Computed values

Ni2MnGa (space group Fm-3m); TPSS; volume: 11.8 Å³/atom
Ta2W3Sn (space group Cmmm); BEEF-vdW; volume: 17.5 Å³/atom
Nb2AlC MAX phase (space group P63/mmc), +2.4% [11-20] uniaxial strain; r²SCAN; volume: 14.7 Å³/atom
NaSO4 (space group P-1); MACE-MPA-0 (machine-learned potential); volume: 13.7 Å³/atom; vs measured: volume 12.66 Å³/atom (150 K, diffraction)
Na2H4InO4I (space group P4/nmm); r²SCAN; volume: 14.3 Å³/atom
Ga2Al4N3As3 (space group P3m1), -1.6% [1-100] uniaxial strain; PBEsol; volume: 16.1 Å³/atom
IrPtNi2Al4 (space group I4mm); PBEsol; volume: 12.9 Å³/atom
CaMgTi2O6 (space group Pmn21); r²SCAN; volume: 10.5 Å³/atom
RhAgIr6 (space group P4/mmm); HSE12s; volume: 14.1 Å³/atom
Ni2Ge (space group P-62m); r²SCAN; volume: 11.7 Å³/atom
tetragonal SrCuO2, (100) biaxial strain, ε = -1.2%; vdW-DF; volume: 14.1 Å³/atom
L12 HfIr3; HSE06; volume: 15.2 Å³/atom; vs measured: volume 15.13 Å³/atom (diffraction)
WPd6Ga (space group P4/mmm), (100) biaxial strain, ε = -1%; PBEsol; volume: 14.4 Å³/atom
MoRh2Pt (space group Pmm2), +2.25% [010] uniaxial strain; MACE-MPA-0 (machine-learned potential); volume: 14.9 Å³/atom
Fe3Ge (space group Pm-3m), spins parallel; SCAN+rVV10; volume: 12.0 Å³/atom; vs measured: Fe3Ge (P63/mmc): volume 12.21 Å³/atom (diffraction)
Ru4CoAu4 (space group I4/mmm); HSE06 (remark: doubtful); volume: 15.5 Å³/atom
Ni2AuIn (space group P4/mmm); PBEsol; volume: 14.2 Å³/atom
Cs2VCl5Br (space group I4mm); PET-OMat-S (machine-learned potential); volume: 33.4 Å³/atom
BaNiO2 (space group P3121); HSE06; volume: 16.6 Å³/atom; vs measured: BaNiO2 (Cmcm): volume 15.66 Å³/atom (diffraction)
InSb (space group Cmcm), (010) biaxial strain, ε = +1%; PBEsol; volume: 27.5 Å³/atom; vs measured: unstrained InSb (F-43m): volume 34.12 Å³/atom (diffraction)
K2Sc2O2TeS (space group Pmm2); r²SCAN; volume: 25.8 Å³/atom
SbN9 (space group R-3), at 2 GPa; HSE06+D3; volume: 13.5 Å³/atom
Nb8Ti (space group I4/mmm), (100) biaxial strain, ε = -3.6%; HSE06; volume: 17.2 Å³/atom
PbNbNO2 (space group P4/mmm); CHGNet 0.3.0 (machine-learned potential); volume: 13.8 Å³/atom
SrAu2 (space group P6/mmm); LAK; volume: 27.2 Å³/atom; vs measured: SrAu2 (Imma): volume 24.15 Å³/atom (diffraction)
Sr4Ag3Sn (space group Pmm2); CHGNet 0.3.0 (machine-learned potential); volume: 33.4 Å³/atom
CS2 (space group Cmce); HSE06+D3; volume: 29.5 Å³/atom
L10 AuCu (space group P4/mmm), -1.5% biaxial strain in the (100) plane; EAM (force field); volume: 14.0 Å³/atom; vs measured: unstrained AuCu (P4/mmm): volume 14.39 Å³/atom (diffraction)
MnAu3 (space group Pm-3m); PBEsol (remark: not the ground state); volume: 16.5 Å³/atom
SrPtGe3 (space group I4mm), (001) biaxial strain, ε = -1.5%; PET-OMat-S (machine-learned potential); volume: 20.8 Å³/atom
TiO2 (space group P63/mmc), 2 GPa; MACE-MPA-0 (machine-learned potential); volume: 24.3 Å³/atom; vs measured: TiO2 (P42/mnm) at ambient pressure: volume 10.38 Å³/atom (diffraction)
Ag2TiN2 (space group P-3m1); HSE06; volume: 12.5 Å³/atom